CuGe4S2Se3 (space group R3m) was studied in PET-OMAD-S (machine-learned potential), where its volume equals 19 A^3/atom.
In experiments on unstrained SiC (P63mc), the volume is 10.34 Å³/atom (diffraction). Within Tersoff (force field), wurtzite silicon carbide (+2.4% [1-100] uniaxial strain) is found to have a volume of 11 A^3/atom.
AlIn3P3Sb (space group Pm) was studied in r2SCAN meta-GGA, where its volume equals 26 A^3/atom.
Ag2GeHgTe4 (space group I-4) ((001) biaxial strain, ε = -0.75%) was studied in r2SCAN+D3(BJ)+SOC, where its volume equals 32 A^3/atom.
Ge2Si (space group P3m1) ((0001) biaxial strain, ε = -0.75%) was studied in r2SCAN meta-GGA, where its volume equals 22 A^3/atom.
Nb2W2RuC5 (niobium tungsten ruthenium carbide) (space group P3m1) was studied in GGA-PBEsol, where its volume equals 11 A^3/atom.
Within GGA-PBEsol, ordered Sr0.5Ba0.5 (space group Pm-3m) is found to have a volume of 55 A^3/atom.
rubidium tetrabromopalladate (space group I4/mmm) was studied in rev-vdW-DF2, where its volume equals 36 A^3/atom.
Within MACE-MPA-0 (machine-learned potential), CaBi2HfO6 (calcium bismuth hafnium oxide) (space group R3) is found to have a volume of 15 A^3/atom.
Within HSE06 hybrid DFT, Sc4Co (space group I4/m) is found to have a volume of 21 A^3/atom.
Within r2SCAN meta-GGA, Ca3MgF8 (calcium magnesium fluoride) (space group Immm) is found to have a volume of 14 A^3/atom.
Within PET-OMat-S (machine-learned potential), the Ca-Pd-Zn-Hg compound Ca4Pd4ZnHg (space group C2/m) is found to have a volume of 23 A^3/atom.